Calculated properties

hexagonal barium rhodium boride BaRh$_6$B$_4$ in P6/mmm, no. 191 by r²SCAN -> V/N 14 Å3/atom
baddeleyite-type TiO2 in P21/c by r2SCAN+rVV10 -> modulus of rigidity (G) 103 GPa, Young's modulus of elasticity 265 GPa [experiment: TiO2 (phase not stated): shear modulus = 111 GPa, Young's modulus = 283 GPa (298 K, isotropic average from single-crystal elastic constants)]
monoclinic potassium titanium sulfide K$_6$Ti$_2$S$_9$ in P2, no. 3 by r2SCAN+rVV10 -> V/N 26 Å3/atom
rhombohedral cesium aluminum chloride Cs$_4$Al$_3$Cl$_{13}$ in R3, no. 146 by r2SCAN+rVV10 -> net spin moment 0.0 μB per atom
cubic lithium chromium selenide LiCrSe$_2$ in Fd$\bar{3}$m, no. 227 by r²SCAN -> V/N 18 Å3/atom
orthorhombic yttrium gallium arsenide Y$_2$GaAs in Cmcm, no. 63 by r²SCAN -> heat of formation -1.3 eV/atom
triclinic SiBO$_3$Cl in P$\bar{1}$, no. 2 by r²SCAN -> heat of formation -2.5 eV/atom
Ca2Bi in P-62m by r2SCAN+rVV10 -> heat of formation -0.8 eV/atom
Na3In(PO4)2 in C2/m by HSE -> calculated band gap E$_g$ 5.4 eV
rhombohedral lanthanum manganese vanadium oxide La$_2$MnVO$_6$ in R$\bar{3}$, no. 148 by r2SCAN+rVV10 -> maximum local moment m$_{max}$ 3.86 Bohr magnetons, μ_0M_s 0.58 T, absolute value of the spin polarization at E$_F$ 100 %, energy of the lowest non-ferromagnetic order relative to the ferromagnetic state 10 meV per magnetic atom
monoclinic Fe$_6$Co$_3$Ge$_3$O$_{16}$ in Cm, no. 8 by r2SCAN+U -> calculated density 5.50 g/cm³
orthorhombic B$_8$O$_{11}$Cl$_2$ in Cmc2$_1$, no. 36 by r2SCAN+rVV10 -> calculated density 2.99 g/cm³, decomposition energy ΔE$_d$ (compound minus competing phases) 27 meV atom⁻¹, cohesion energy 6.39 eV/atom
tetragonal rubidium manganese fluoride Rb$_3$Mn$_2$F$_7$ in I4/mmm, no. 139 by r2SCAN+U -> modulus of rigidity (G) 23 GPa, Young's modulus of elasticity 61 GPa
tetragonal potassium hexabromostannate (K$_2$SnBr$_6$) in P$\bar{4}$, no. 81 by r2SCAN+rVV10 -> heat of formation -1.2 eV/atom [experiment: K2SnBr6 (phase not stated): formation enthalpy = -1218 kJ/mol (298 K)]
tetragonal MgRh$_2$Tl intermetallic in I4/mmm, no. 139 by r²SCAN -> calculated band gap E$_g$ 0.0 eV
trigonal silver tin fluoride Ag$_2$SnF$_6$ in P$\bar{3}$1m, no. 162 by HSE -> calculated band gap E$_g$ 3.2 eV
BaCo2(PO4)2 in P21/c by r2SCAN+U -> net spin moment 0.0 μB per atom
HgZr2O4F2 in C2/m by r2SCANh -> calculated E$_g$^dir 5.20 eV, calculated density 7.12 g/cm³, decomposition energy ΔE$_d$ (compound minus competing phases) 92 meV atom⁻¹
trigonal cesium lithium thallium chloride CsLiTl$_2$Cl$_6$ in P3m1, no. 156 by rev-vdW-DF2 -> V/N 28 Å3/atom
orthorhombic Nd$_2$CoNiGa$_2$ intermetallic in Pmc2$_1$, no. 26 by GGA-PBE -> V/N 19 Å3/atom
KAuTl4Se2 in I4/mcm by r2SCAN+rVV10 -> V/N 28 Å3/atom
tetragonal MgH$_2$P$_2$O$_5$ in I4$_1$, no. 80 by GGA-PBE -> heat of formation -1.8 eV/atom
CaNi4Pt4Al4 in I4/mmm by GGA-PBE -> calculated band gap E$_g$ 0.0 eV
NdC4SeI in P-3m1 by r²SCAN (remark: 4f levels left out) -> calculated band gap E$_g$ 0.0 eV
Cu2SnS3 in C222 by r2SCAN+rVV10 -> V/N 20 Å3/atom [experiment: Cu2SnS3 (Cc): volume = 20.11 Å³/atom (diffraction)]
monoclinic IrTlOCl$_4$ in C2/m, no. 12 by vdW-DF3-opt2 -> V/N 22 Å3/atom
rhombohedral rubidium indium bromide RbInBr$_2$ in R$\bar{3}$m, no. 166 by HSE -> calculated band gap E$_g$ 3.4 eV
Sc3Mg in P63/mmc by GGA-PBE -> calculated density 2.73 g/cm³, decomposition energy ΔE$_d$ (compound minus competing phases) 39 meV atom⁻¹, cohesion energy 3.45 eV/atom, electronic DOS g(E$_F$) 1.62 per eV per atom
orthorhombic magnesium tantalum oxide MgTa$_2$O$_4$ in Pnnm, no. 58 by r²SCAN -> calculated density 9.63 g/cm³, decomposition energy ΔE$_d$ (compound minus competing phases) 43 meV atom⁻¹, cohesion energy 6.86 eV/atom
rhombohedral ordered Hf$_{0.5}$Zr$_{0.5}$N in R$\bar{3}$m, no. 166 by r²SCAN -> calculated density 10.44 g/cm³, cohesion energy 7.33 eV/atom, electronic DOS g(E$_F$) 0.31 per eV per atom
tetragonal sodium lutetium oxide NaLuO$_2$ in I4$_1$/amd, no. 141 by HSE -> net spin moment 0.0 μB per atom
NbCo2Pd in I4/mmm by r²SCAN -> calculated density 9.57 g/cm³, decomposition energy ΔE$_d$ (compound minus competing phases) 132 meV atom⁻¹, cohesion energy 5.06 eV/atom, electronic DOS g(E$_F$) 0.63 per eV per atom